Relaxed structures from a DFT study of Si on Sb's site in Sb2S3 (Pnma)

They can include metastable forms and reference structures, such as a clean host or a free molecule. Learned potentials proposed many of the starting structures, and made any amorphous part.

A periodic cell (S36Sb23Si, charge -1), relaxed in r2SCAN+rVV10 with forces of up to 0.14 eV/Å left:
60
Lattice="0 0 -11.2231 0 -11.4668 0 -11.522 0 0" pbc="T T T"
Sb -7.786 -10.279 -11.209
Sb -3.756 -10.274 -11.201
Sb -9.634 -6.954 -10.513
Sb -1.881 -6.953 -10.513
Sb -5.763 -6.898 -10.438
S -9.604 -1.399 -10.163
S -5.784 -1.437 -10.174
S -1.962 -1.397 -10.164
S -9.591 -9.165 -9.459
S -5.76 -9.16 -9.456
S -1.925 -9.168 -9.474
Sb -7.705 -2.552 -8.936
Sb -3.851 -2.552 -8.943
Sb -0.018 -2.495 -8.932
S -7.658 -6.212 -8.723
S -3.854 -6.223 -8.726
S 0.001 -6.239 -8.738
S -7.682 -0.548 -7.376
S -3.86 -0.548 -7.379
S -0.011 -0.511 -7.374
Sb -11.508 -8.246 -7.205
Sb -7.671 -8.245 -7.25
Sb -3.828 -8.246 -7.241
S -9.606 -3.451 -6.612
S -5.759 -3.466 -6.585
S -1.915 -3.451 -6.612
S -9.59 -7.156 -5.945
S -5.742 -7.192 -5.916
S -1.9 -7.16 -5.938
Sb -9.61 -1.18 -5.635
Sb -5.77 -1.187 -5.627
Sb -1.937 -1.181 -5.636
Sb -11.511 -4.559 -4.86
Sb -7.664 -4.57 -4.866
Sb -3.836 -4.568 -4.86
S -0.021 -10.033 -4.583
S -7.727 -10.073 -4.537
S -3.835 -10.075 -4.529
S -7.686 -2.3 -3.875
S -3.839 -2.297 -3.87
S -0.002 -2.29 -3.869
Sb -5.779 -9.012 -3.26
Sb -9.626 -8.947 -3.294
Sb -1.93 -8.943 -3.291
S -9.599 -5.199 -3.097
S -5.753 -5.203 -3.103
S -1.905 -5.196 -3.093
S -5.769 -10.986 -1.734
S -9.752 -10.892 -1.696
S -1.783 -10.893 -1.698
Sb -9.589 -3.177 -1.594
Sb -5.747 -3.175 -1.59
Sb -1.903 -3.17 -1.594
S -11.521 -8.091 -0.956
S -7.698 -8.042 -1.022
S -3.833 -8.042 -1.024
S -11.504 -4.256 -0.313
S -7.663 -4.277 -0.324
S -3.821 -4.273 -0.322
Si -0.022 -10.239 -0.195

A periodic cell (S36Sb23Si, charge +1), relaxed in r2SCAN+rVV10 with forces of up to 0.17 eV/Å left:
60
Lattice="0 0 -11.2231 0 -11.4668 0 -11.522 0 0" pbc="T T T"
Sb -7.743 -10.17 -10.984
Sb -5.565 -6.933 -10.512
Sb -1.739 -6.917 -10.535
Sb -9.421 -6.796 -10.315
S -1.974 -1.45 -10.179
S -5.792 -1.448 -10.163
S -9.641 -1.423 -10.146
S -1.29 -9.415 -10.027
S -5.783 -9.21 -9.474
S -9.495 -9.087 -9.34
Sb -3.866 -2.575 -8.922
Sb -7.728 -2.538 -8.917
Sb -0.032 -2.534 -8.908
S -3.644 -6.485 -8.777
S -11.5 -6.263 -8.66
S -7.615 -6.205 -8.625
S -3.864 -0.588 -7.358
Sb -7.67 -8.331 -7.291
S -7.706 -0.541 -7.35
S -0.033 -0.538 -7.35
Sb -11.463 -8.326 -7.163
Sb -3.831 -8.445 -7.076
S -9.615 -3.469 -6.598
S -5.784 -3.479 -6.576
S -1.932 -3.477 -6.584
S -5.655 -7.219 -5.975
S -9.586 -7.273 -5.899
S -1.92 -7.198 -5.907
Sb -9.62 -1.206 -5.626
Sb -5.78 -1.214 -5.598
Sb -1.942 -1.212 -5.616
Sb -7.684 -4.579 -4.84
Sb -3.859 -4.559 -4.843
Sb -0.005 -4.553 -4.831
S -3.913 -10.04 -4.619
S -0.067 -9.937 -4.584
S -7.779 -10.192 -4.335
S -7.698 -2.322 -3.853
S -3.877 -2.304 -3.829
S -0.019 -2.304 -3.833
Sb -2.016 -8.695 -3.574
Sb -9.659 -8.875 -3.251
Sb -5.843 -9.004 -3.224
S -5.775 -5.256 -3.088
S -9.604 -5.213 -3.081
S -1.935 -5.194 -3.09
S -1.884 -10.802 -1.834
S -5.698 -10.985 -1.701
Sb -9.596 -3.203 -1.554
Sb -5.763 -3.246 -1.572
Sb -1.92 -3.192 -1.549
S -10.11 -10.731 -1.399
S -0.077 -7.709 -1.412
S -7.677 -8.013 -0.954
S -3.832 -8.01 -0.958
Si -0.364 -9.692 -0.759
S -7.691 -4.326 -0.271
S -3.833 -4.339 -0.292
S 0 -4.283 -0.274
Sb -3.808 -10.35 -0.092

A periodic cell (S36Sb23Si, atomic moments summing to 0.5 μB), relaxed in r2SCAN+rVV10:
60
Lattice="0 0 -11.2231 0 -11.4668 0 -11.522 0 0" pbc="T T T"
Sb -7.787 -10.263 -11.185
Sb -3.751 -10.265 -11.189
Sb -9.608 -6.88 -10.489
Sb -5.757 -6.922 -10.479
Sb -1.902 -6.877 -10.49
S -9.622 -1.405 -10.17
S -5.788 -1.442 -10.175
S -1.953 -1.411 -10.172
S -9.752 -9.193 -9.623
S -1.754 -9.2 -9.65
S -5.765 -9.186 -9.474
Sb -7.713 -2.547 -8.938
Sb -3.849 -2.55 -8.937
Sb -0.02 -2.511 -8.921
S -7.686 -6.276 -8.714
S -3.826 -6.289 -8.713
S -0.001 -6.231 -8.714
S -3.859 -0.552 -7.377
S -7.691 -0.549 -7.377
S -0.012 -0.519 -7.374
Sb -11.508 -8.267 -7.201
Sb -7.68 -8.303 -7.231
Sb -3.82 -8.307 -7.213
S -9.61 -3.459 -6.609
S -5.764 -3.466 -6.598
S -1.919 -3.46 -6.609
S -5.744 -7.266 -5.953
S -9.58 -7.187 -5.933
S -1.91 -7.188 -5.924
Sb -9.611 -1.19 -5.638
Sb -5.776 -1.195 -5.63
Sb -1.936 -1.189 -5.64
Sb -11.514 -4.554 -4.852
Sb -7.673 -4.566 -4.856
Sb -3.835 -4.565 -4.85
S -0.02 -10.004 -4.599
S -7.744 -10.095 -4.496
S -3.822 -10.095 -4.495
S -7.684 -2.303 -3.873
S -3.849 -2.3 -3.871
S -0.006 -2.294 -3.863
Sb -9.631 -8.895 -3.339
Sb -1.931 -8.889 -3.346
Sb -5.782 -9.015 -3.224
S -9.596 -5.195 -3.094
S -5.757 -5.224 -3.101
S -1.915 -5.191 -3.092
S -5.77 -10.981 -1.713
S -9.862 -10.799 -1.62
S -1.675 -10.8 -1.621
Sb -9.586 -3.173 -1.583
Sb -5.749 -3.2 -1.587
Sb -1.911 -3.167 -1.581
S 0.001 -7.864 -1.088
S -7.681 -8.018 -1.001
S -3.848 -8.024 -1.011
Si -0.016 -9.888 -0.327
S -11.505 -4.251 -0.308
S -7.668 -4.296 -0.314
S -3.821 -4.291 -0.313

A periodic cell (S36Sb23Si, charge -1), relaxed in r2SCAN+rVV10:
60
Lattice="0 0 -11.2231 0 -11.4668 0 -11.522 0 0" pbc="T T T"
Sb -7.712 -10.268 -11.212
Sb -3.833 -10.264 -11.21
Sb -5.76 -6.916 -10.477
Sb -9.625 -6.904 -10.411
Sb -1.892 -6.9 -10.408
S -9.627 -1.459 -10.173
S -1.939 -1.454 -10.168
S -5.785 -1.443 -10.175
S -9.594 -9.186 -9.473
S -5.767 -9.16 -9.461
S -1.94 -9.186 -9.482
Sb -0.016 -2.567 -8.898
Sb -7.696 -2.549 -8.917
Sb -3.861 -2.547 -8.917
S -11.52 -6.258 -8.657
S -7.699 -6.228 -8.707
S -3.828 -6.229 -8.704
S -7.691 -0.539 -7.385
S -3.852 -0.538 -7.386
S -0.009 -0.545 -7.39
Sb -7.743 -8.231 -7.165
Sb -3.758 -8.231 -7.155
Si -11.509 -8.062 -7.206
S -9.603 -3.453 -6.617
S -1.922 -3.453 -6.619
S -5.761 -3.448 -6.618
S -9.72 -7.168 -5.979
S -1.774 -7.167 -5.974
S -5.743 -7.166 -5.927
Sb -9.621 -1.175 -5.638
Sb -5.769 -1.185 -5.624
Sb -1.919 -1.175 -5.637
Sb -7.684 -4.599 -4.876
Sb -3.828 -4.6 -4.878
Sb -0.001 -4.59 -4.88
S -0.023 -10.093 -4.551
S -7.724 -10.002 -4.585
S -3.843 -10.003 -4.588
S -7.683 -2.319 -3.887
S -3.843 -2.316 -3.889
S -0.005 -2.309 -3.89
Sb -9.656 -8.955 -3.328
Sb -1.907 -8.952 -3.33
Sb -5.78 -8.947 -3.257
S -9.597 -5.217 -3.119
S -5.753 -5.217 -3.113
S -1.918 -5.217 -3.116
S -5.772 -10.957 -1.774
S -9.605 -10.939 -1.76
S -1.934 -10.935 -1.757
Sb -9.586 -3.201 -1.598
Sb -5.744 -3.191 -1.608
Sb -1.904 -3.199 -1.599
S -7.676 -8.016 -1.008
S -3.861 -8.015 -1.009
S -0.005 -8.024 -0.993
S -11.503 -4.298 -0.337
S -7.659 -4.288 -0.332
S -3.823 -4.287 -0.331
Sb -0.013 -10.28 -0.006

A periodic cell (S36Sb23Si, charge +1), relaxed in r2SCAN+rVV10 with forces of up to 0.10 eV/Å left:
60
Lattice="0 0 -11.2231 0 -11.4668 0 -11.522 0 0" pbc="T T T"
Sb -3.794 -10.353 -11.222
Sb -11.51 -10.296 -11.096
Sb -9.507 -6.978 -10.563
Sb -2.006 -6.976 -10.571
Sb -5.756 -6.855 -10.41
S -9.609 -1.454 -10.194
S -5.789 -1.47 -10.206
S -1.971 -1.454 -10.19
S -9.645 -9.185 -9.467
S -1.875 -9.184 -9.462
S -5.747 -9.098 -9.284
Sb -3.869 -2.554 -8.925
Sb -7.701 -2.55 -8.926
Sb -0.025 -2.518 -8.886
S -7.733 -6.248 -8.71
S -3.777 -6.243 -8.715
S -11.506 -6.014 -8.69
Sb -7.642 -8.364 -7.368
Sb -3.839 -8.362 -7.375
S -7.688 -0.532 -7.403
S -3.875 -0.534 -7.406
S -0.018 -0.479 -7.409
Si -11.504 -6.925 -6.86
S -5.772 -3.458 -6.635
S -9.627 -3.42 -6.643
S -1.913 -3.428 -6.65
S -5.745 -7.31 -6.023
S -9.732 -7.36 -5.901
S -1.759 -7.335 -5.905
Sb -9.62 -1.15 -5.672
Sb -1.954 -1.156 -5.685
Sb -5.788 -1.199 -5.62
Sb -7.681 -4.569 -4.913
Sb -3.851 -4.567 -4.908
Sb -0.002 -4.504 -4.823
S -3.84 -10.054 -4.601
S -7.72 -10.04 -4.592
S -0.008 -10.181 -4.418
S -7.696 -2.315 -3.908
S -3.851 -2.313 -3.91
S -0.011 -2.256 -3.856
Sb -5.776 -8.949 -3.419
Sb -1.905 -9.039 -3.25
Sb -9.653 -9.022 -3.236
S -5.764 -5.236 -3.165
S -9.618 -5.224 -3.15
S -1.907 -5.223 -3.147
S -5.761 -10.902 -1.761
S -9.534 -11.008 -1.692
S -1.984 -11.007 -1.69
Sb -9.599 -3.215 -1.597
Sb -5.752 -3.245 -1.602
Sb -1.907 -3.215 -1.594
S -11.519 -8.106 -1.026
S -7.65 -8.02 -0.911
S -3.862 -8.015 -0.906
S -11.51 -4.296 -0.341
S -7.67 -4.348 -0.338
S -3.825 -4.35 -0.337
Sb -7.71 -10.357 -0.012

A periodic cell (S36Sb23Si, atomic moments summing to 0.5 μB), relaxed in r2SCAN+rVV10:
60
Lattice="0 0 -11.2231 0 -11.4668 0 -11.522 0 0" pbc="T T T"
Sb -7.701 -10.282 -11.195
Sb -3.824 -10.278 -11.184
Sb -0.003 -10.271 -11.139
Sb -9.568 -6.903 -10.494
Sb -1.942 -6.905 -10.5
Sb -5.758 -6.879 -10.433
S -9.621 -1.448 -10.179
S -5.789 -1.447 -10.189
S -1.953 -1.447 -10.177
S -9.636 -9.134 -9.435
S -5.751 -9.117 -9.374
S -1.884 -9.137 -9.433
Sb -7.701 -2.545 -8.92
Sb -3.866 -2.543 -8.918
Sb -0.023 -2.537 -8.899
S -7.707 -6.223 -8.694
S -3.803 -6.22 -8.697
S -11.512 -6.138 -8.729
S -7.691 -0.533 -7.39
S -3.863 -0.532 -7.391
S -0.014 -0.512 -7.393
Sb -7.705 -8.291 -7.254
Sb -3.781 -8.287 -7.263
Si -11.5 -7.681 -7.218
S -5.766 -3.458 -6.625
S -9.61 -3.446 -6.638
S -1.921 -3.449 -6.641
S -9.759 -7.263 -5.979
S -1.718 -7.264 -5.983
S -5.744 -7.232 -5.958
Sb -1.928 -1.185 -5.652
Sb -9.628 -1.182 -5.649
Sb -5.779 -1.191 -5.637
Sb -7.688 -4.582 -4.889
Sb -3.854 -4.581 -4.887
Sb -0.006 -4.569 -4.862
S -7.71 -10.035 -4.565
S -3.849 -10.036 -4.569
S -0.011 -10.15 -4.479
S -7.693 -2.32 -3.896
S -3.849 -2.318 -3.897
S -0.01 -2.299 -3.884
Sb -9.65 -9.002 -3.276
Sb -1.905 -9.006 -3.278
Sb -5.778 -8.947 -3.316
S -9.598 -5.23 -3.124
S -5.761 -5.218 -3.135
S -1.921 -5.229 -3.125
S -9.571 -10.959 -1.694
S -1.952 -10.959 -1.692
S -5.762 -10.925 -1.729
Sb -9.591 -3.211 -1.606
Sb -5.75 -3.204 -1.601
Sb -1.91 -3.21 -1.607
S -11.521 -8.046 -0.991
S -7.663 -8.01 -0.953
S -3.853 -8.007 -0.95
S -11.509 -4.3 -0.342
S -7.664 -4.309 -0.333
S -3.828 -4.308 -0.332

A periodic cell (S36Sb23Si, atomic moments summing to 0.5 μB), relaxed in r2SCAN+rVV10 with forces of up to 0.17 eV/Å left:
60
Lattice="0 0 -11.2231 0 -11.4668 0 -11.522 0 0" pbc="T T T"
Sb -7.787 -10.285 -11.221
Sb -3.72 -10.285 -11.214
Sb -5.746 -6.951 -10.48
Sb -9.596 -6.88 -10.499
Sb -1.887 -6.876 -10.495
S -5.796 -1.454 -10.163
S -9.627 -1.409 -10.16
S -1.96 -1.416 -10.156
S -9.809 -9.226 -9.703
S -1.704 -9.224 -9.701
S -5.754 -9.197 -9.456
Sb -7.723 -2.56 -8.93
Sb -3.859 -2.565 -8.932
Sb -0.023 -2.52 -8.914
S -7.698 -6.3 -8.72
S -3.804 -6.31 -8.719
S -11.514 -6.244 -8.724
S -7.697 -0.562 -7.365
S -3.864 -0.566 -7.367
S -0.017 -0.526 -7.363
Sb -11.505 -8.263 -7.163
Sb -7.682 -8.321 -7.222
Sb -3.805 -8.325 -7.213
S -9.613 -3.468 -6.592
S -5.771 -3.476 -6.585
S -1.922 -3.468 -6.592
S -5.739 -7.277 -5.979
S -9.576 -7.173 -5.926
S -1.9 -7.177 -5.918
Sb -9.616 -1.196 -5.628
Sb -5.779 -1.203 -5.621
Sb -1.942 -1.195 -5.63
Sb -7.684 -4.57 -4.842
Sb -3.845 -4.573 -4.837
Sb 0 -4.557 -4.833
S -0.009 -9.988 -4.594
S -7.728 -10.086 -4.526
S -3.822 -10.094 -4.515
S -7.689 -2.308 -3.857
S -3.855 -2.308 -3.857
S -0.012 -2.298 -3.843
Sb -9.615 -8.901 -3.323
Sb -1.924 -8.904 -3.318
Sb -5.772 -9.024 -3.248
S -9.601 -5.198 -3.077
S -5.761 -5.233 -3.087
S -1.92 -5.191 -3.076
S -5.765 -10.989 -1.734
S -9.849 -10.803 -1.626
S -1.66 -10.807 -1.617
Sb -9.589 -3.17 -1.574
Sb -5.756 -3.207 -1.572
Sb -1.914 -3.163 -1.571
S -11.515 -7.874 -1.114
S -7.669 -8.026 -1.005
S -3.843 -8.033 -1.013
S -7.677 -4.3 -0.3
S -3.822 -4.292 -0.299
S -11.51 -4.246 -0.296
Si -11.514 -9.862 -0.242

A periodic cell (S36Sb23Si, atomic moments summing to 0.5 μB), relaxed in r2SCAN+rVV10 with forces of up to 0.13 eV/Å left:
60
Lattice="0 0 -11.2231 0 -11.4668 0 -11.522 0 0" pbc="T T T"
Sb -7.844 -10.246 -11.16
Sb -9.58 -6.862 -10.471
Sb -5.728 -6.928 -10.492
Sb -1.875 -6.877 -10.507
S -9.624 -1.4 -10.17
S -5.787 -1.44 -10.172
S -1.957 -1.407 -10.173
S -1.7 -9.225 -9.725
S -9.708 -9.164 -9.572
S -5.781 -9.182 -9.472
Sb -3.852 -2.551 -8.934
Sb -7.713 -2.542 -8.938
Sb -0.024 -2.507 -8.926
S -7.683 -6.254 -8.712
S -3.806 -6.301 -8.729
S -0.003 -6.227 -8.717
S -3.86 -0.55 -7.378
S -7.696 -0.546 -7.374
S -0.015 -0.517 -7.372
Sb -7.689 -8.301 -7.264
Sb -11.513 -8.26 -7.191
Sb -3.831 -8.306 -7.201
S -9.611 -3.459 -6.606
S -5.769 -3.462 -6.602
S -1.922 -3.458 -6.609
S -5.739 -7.256 -5.966
S -9.59 -7.19 -5.94
S -1.918 -7.173 -5.916
Sb -9.616 -1.188 -5.636
Sb -5.779 -1.194 -5.628
Sb -1.944 -1.188 -5.643
Sb -7.682 -4.564 -4.861
Sb 0.001 -4.552 -4.855
Sb -3.841 -4.559 -4.85
S -0.03 -9.994 -4.598
S -7.748 -10.106 -4.483
S -3.826 -10.072 -4.528
S -7.687 -2.302 -3.875
S -3.856 -2.295 -3.867
S -0.011 -2.293 -3.859
Sb -1.941 -8.864 -3.377
Sb -9.637 -8.904 -3.311
Sb -5.792 -9.016 -3.233
S -9.6 -5.19 -3.096
S -5.759 -5.221 -3.101
S -1.92 -5.181 -3.091
S -5.757 -10.982 -1.723
S -1.722 -10.8 -1.654
S -9.896 -10.798 -1.604
Sb -9.588 -3.166 -1.584
Sb -5.755 -3.199 -1.586
Sb -1.917 -3.16 -1.575
S 0 -7.865 -1.1
S -7.689 -8.016 -1.003
S -3.863 -8.017 -1.012
Si -0.116 -9.882 -0.328
S -7.675 -4.293 -0.312
S -3.827 -4.288 -0.312
S -11.509 -4.245 -0.31
Sb -3.798 -10.283 -0.01

A periodic cell (S36Sb23Si, atomic moments summing to 0.5 μB), relaxed in r2SCAN+rVV10 with forces of up to 0.13 eV/Å left:
60
Lattice="0 0 -11.2231 0 -11.4668 0 -11.522 0 0" pbc="T T T"
Sb -7.743 -10.159 -10.979
Sb -5.547 -6.941 -10.516
Sb -1.704 -6.929 -10.517
Sb -9.419 -6.797 -10.299
S -5.793 -1.461 -10.156
S -1.971 -1.462 -10.154
S -9.652 -1.454 -10.134
S -1.268 -9.42 -10.035
S -5.769 -9.213 -9.484
S -9.481 -9.085 -9.308
Sb -7.729 -2.563 -8.905
Sb -3.873 -2.596 -8.925
Sb -0.043 -2.582 -8.903
S -3.634 -6.483 -8.774
S -11.475 -6.295 -8.643
S -7.597 -6.218 -8.631
S -3.871 -0.599 -7.365
S -0.039 -0.556 -7.363
S -7.706 -0.546 -7.365
Sb -7.654 -8.339 -7.261
Sb -11.416 -8.385 -7.099
Sb -3.852 -8.42 -7.022
S -9.623 -3.465 -6.608
S -5.793 -3.486 -6.574
S -1.944 -3.481 -6.58
S -9.552 -7.266 -5.899
S -5.687 -7.189 -5.946
S -1.995 -7.174 -5.869
Sb -9.637 -1.182 -5.649
Sb -5.787 -1.221 -5.598
Sb -1.951 -1.206 -5.624
Sb -7.701 -4.572 -4.837
Sb -3.869 -4.582 -4.821
Sb -0.018 -4.55 -4.828
S -3.913 -10.047 -4.623
S -0.003 -9.943 -4.618
S -7.761 -10.199 -4.368
S -7.695 -2.316 -3.846
S -3.88 -2.304 -3.816
S -0.019 -2.293 -3.847
Sb -2.076 -8.666 -3.628
Sb -5.867 -9.006 -3.257
Sb -9.654 -8.888 -3.303
S -5.785 -5.251 -3.074
S -9.612 -5.195 -3.072
S -1.936 -5.173 -3.079
S -1.884 -10.801 -1.851
S -5.698 -10.975 -1.708
Sb -5.76 -3.22 -1.585
Sb -1.924 -3.153 -1.554
Sb -9.596 -3.184 -1.535
S -10.112 -10.729 -1.397
S -0.071 -7.707 -1.427
S -7.656 -8.013 -0.952
S -3.816 -8.004 -0.971
Si -0.368 -9.69 -0.781
S -7.69 -4.316 -0.278
S -3.828 -4.316 -0.306
S -0.01 -4.272 -0.284
Sb -3.806 -10.338 -0.113

A periodic cell (S72Sb47Si, charge -1), relaxed in r2SCAN+rVV10:
120
Lattice="0 11.4668 -11.2231 0 -11.4668 -11.2231 -11.522 0 -11.2231" pbc="T T T"
Sb -9.605 -1.173 -28.074
S -7.668 1.426 -27.001
S -7.683 -2.303 -26.307
Sb -9.592 2.512 -25.734
S -9.603 -5.218 -25.541
S -9.604 6.254 -25.534
S -9.596 0.494 -24.219
S -5.719 0.504 -24.204
Sb -9.606 -3.199 -24.024
Sb -5.767 -3.186 -24.032
S -7.669 3.417 -23.478
S -7.677 -4.287 -22.76
S -7.685 7.19 -22.762
Sb -7.622 1.143 -22.521
Sb -3.7 1.213 -22.367
Sb -9.643 -6.935 -21.705
Sb -9.594 4.536 -21.709
Sb -5.736 4.572 -21.665
S -9.6 -1.451 -21.38
S -5.761 -1.44 -21.387
S -1.936 -1.396 -21.384
S -9.582 10.067 -21.386
S -9.606 2.287 -20.713
S -5.748 2.297 -20.701
S -9.561 -9.148 -20.625
S -1.96 2.318 -20.63
Sb -3.824 -2.551 -20.161
Sb -7.69 8.92 -20.155
Sb -11.519 -2.555 -20.122
Sb -7.673 -2.546 -20.124
Sb -11.517 8.982 -20.148
S -7.688 5.209 -19.95
S -3.833 -6.258 -19.947
S -7.641 -6.206 -19.924
S -3.884 5.26 -19.924
S -7.676 -0.528 -18.597
S -3.845 -0.538 -18.6
S 0 -0.499 -18.589
S -7.678 10.931 -18.598
Sb -7.689 -8.262 -18.487
Sb -11.518 3.203 -18.453
Sb -3.83 3.208 -18.484
Sb -7.674 3.211 -18.394
Sb 0.001 3.195 -18.392
S -5.764 -3.452 -17.816
S -9.6 -3.449 -17.834
S -1.913 -3.442 -17.834
S -9.607 8.025 -17.832
S -5.757 8.016 -17.815
S -9.595 -7.182 -17.155
S -1.905 -7.161 -17.161
S -9.61 4.308 -17.162
S -1.926 4.285 -17.153
S -5.727 -7.182 -17.128
S -5.791 4.288 -17.127
Sb -9.595 -1.18 -16.855
Sb -1.917 -1.174 -16.853
Sb -5.747 -1.179 -16.845
Sb -5.772 10.288 -16.841
Sb -7.675 -4.571 -16.081
Sb -3.844 -4.573 -16.077
Sb -0.003 -4.563 -16.081
Sb -7.682 6.894 -16.075
Sb -3.85 6.896 -16.079
S -3.804 -10.05 -15.753
S -7.721 1.417 -15.751
S -3.858 1.425 -15.777
S -0.002 1.431 -15.783
S -7.684 -2.305 -15.091
S -3.839 -2.302 -15.086
S -0.001 -2.299 -15.085
S -3.838 9.163 -15.089
Sb -5.756 -8.956 -14.505
Sb -1.906 -8.913 -14.532
Sb -5.772 2.508 -14.502
Sb -1.938 2.512 -14.509
Sb -9.62 2.556 -14.53
S -5.761 -5.215 -14.32
S -1.918 -5.218 -14.318
S -5.759 6.251 -14.318
S -1.916 6.256 -14.311
S -5.801 0.503 -12.979
S -1.924 0.494 -12.994
S -1.759 -10.86 -12.924
S -9.759 0.607 -12.921
Sb -9.607 -3.179 -12.81
Sb -5.763 -3.187 -12.808
Sb -1.925 -3.2 -12.802
Sb -1.92 8.289 -12.809
S -3.853 3.418 -12.253
S -3.802 -8.029 -12.211
S -7.72 3.439 -12.207
S 0 3.417 -12.244
S 0 -8.083 -12.122
Si -0.001 -10.273 -11.473
S -3.848 -4.287 -11.538
S -0.001 -4.293 -11.53
S -3.836 7.192 -11.537
S 0 7.207 -11.529
Sb -3.903 1.146 -11.294
Sb -0.001 1.167 -11.223
Sb -7.825 1.213 -11.143
Sb -1.878 -6.936 -10.482
Sb -1.923 4.537 -10.483
Sb -5.784 4.574 -10.438
S -1.921 -1.452 -10.157
S -5.759 -1.441 -10.163
S -5.771 2.299 -9.474
S -1.912 2.287 -9.489
Sb -3.842 -2.545 -8.899
S -0.002 -6.26 -8.698
S 0.001 5.225 -8.745
S -3.847 -0.527 -7.373
S 0 -0.529 -7.382
Sb -3.841 3.208 -7.17
S -1.921 -3.449 -6.61
Sb -1.923 -1.179 -5.633
Sb -0.001 -4.574 -4.84
S 0.001 1.447 -4.582
S 0 -2.301 -3.866

A periodic cell (S72Sb47Si, charge +1), relaxed in r2SCAN+rVV10:
120
Lattice="0 11.4668 -11.2231 0 -11.4668 -11.2231 -11.522 0 -11.2231" pbc="T T T"
S -11.505 -0.515 -29.798
Sb -9.598 -1.188 -28.056
S -7.673 1.44 -26.983
S -11.508 1.465 -26.966
S -11.51 -2.307 -26.292
S -7.664 -2.319 -26.295
Sb -9.577 2.534 -25.661
S -9.586 -5.222 -25.544
S -9.588 6.277 -25.513
S -9.583 0.508 -24.185
S -5.707 0.544 -24.229
Sb -9.589 -3.193 -24.035
Sb -5.746 -3.212 -24.027
S -11.481 3.425 -23.416
S -7.629 3.44 -23.415
S -7.679 -4.283 -22.742
S -11.499 7.19 -22.724
S -7.68 7.159 -22.723
Sb -3.799 1.161 -22.536
Sb -11.517 1.161 -22.427
Sb -7.618 1.169 -22.439
Sb -5.604 4.515 -21.681
Sb -9.483 4.569 -21.64
Sb -9.49 -6.781 -21.542
S -9.596 -1.441 -21.388
S -5.735 -1.422 -21.393
S -1.901 -1.423 -21.401
S -9.57 10.034 -21.361
S -1.332 2.069 -21.266
S -5.705 2.247 -20.694
S -9.56 -9.072 -20.602
S -9.549 2.294 -20.65
Sb -3.811 -2.532 -20.152
Sb -11.514 -2.541 -20.121
Sb -7.665 -2.515 -20.124
Sb -7.675 8.908 -20.119
Sb -11.508 8.951 -20.133
S -3.836 -6.27 -19.961
S -3.631 5.003 -19.968
S -11.516 -6.27 -19.902
S -7.645 -6.176 -19.882
S -11.462 5.226 -19.896
S -7.636 5.191 -19.872
S -11.521 -0.511 -18.609
S -7.67 -0.498 -18.597
S -3.816 -0.528 -18.593
S -7.671 10.935 -18.589
Sb -11.459 3.132 -18.504
Sb -7.626 3.145 -18.458
Sb -7.705 -8.272 -18.449
Sb -0.002 3.209 -18.29
Sb -3.762 3.072 -18.245
S -9.593 -3.433 -17.842
S -5.765 -3.435 -17.83
S -1.911 -3.447 -17.821
S -9.586 8.011 -17.814
S -5.74 8.004 -17.815
S -5.752 -7.165 -17.164
S -1.927 -7.209 -17.213
S -5.667 4.223 -17.162
S -9.627 -7.183 -17.119
S -9.54 4.194 -17.104
S -1.909 4.32 -17.043
Sb -9.577 -1.17 -16.872
Sb -1.917 -1.172 -16.851
Sb -5.748 10.275 -16.854
Sb -5.747 -1.181 -16.825
Sb -7.674 -4.552 -16.067
Sb -0.001 -4.558 -16.076
Sb -3.853 -4.547 -16.084
Sb -7.684 6.89 -16.068
Sb -11.505 -4.539 -16.026
Sb -3.826 6.911 -16.036
S -3.894 -10.039 -15.881
S -3.816 1.457 -15.753
S -7.745 1.297 -15.579
S -11.51 -2.269 -15.066
S -7.668 -2.285 -15.095
S -3.855 -2.288 -15.081
S -3.829 9.178 -15.056
Sb -1.997 -8.702 -14.877
Sb -5.769 -8.898 -14.585
Sb -9.652 2.619 -14.561
Sb -1.899 2.555 -14.481
Sb -5.802 2.452 -14.393
S -5.769 -5.227 -14.321
S -1.937 -5.19 -14.335
S -5.745 6.226 -14.302
S -1.893 6.265 -14.281
S -1.892 -10.768 -13.094
S -1.913 0.515 -12.963
S -5.726 0.459 -12.922
Sb -5.755 -3.223 -12.78
Sb -1.926 -3.179 -12.785
Sb -1.897 8.292 -12.771
Sb -9.585 -3.175 -12.747
S -0.075 -7.691 -12.632
S -10.125 0.748 -12.603
S -3.825 -7.981 -12.187
S -7.712 3.449 -12.206
S -3.839 3.417 -12.173
Si -0.384 -9.671 -11.996
S -3.826 -4.321 -11.522
S -0.005 -4.261 -11.526
S -3.823 7.179 -11.516
Sb -3.875 1.09 -11.276
Sb -7.868 1.317 -10.982
Sb -1.79 -6.896 -10.569
Sb -5.679 4.558 -10.532
Sb -1.829 4.544 -10.434
S -5.751 -1.462 -10.154
S -1.927 -1.459 -10.162
S -5.823 2.304 -9.467
S -1.861 2.298 -9.425
Sb -3.838 -2.565 -8.886
S -3.837 -0.539 -7.381
Sb -3.89 3.17 -7.239
S -1.906 -3.447 -6.6
Sb -1.905 -1.185 -5.631
S -0.042 1.502 -4.609
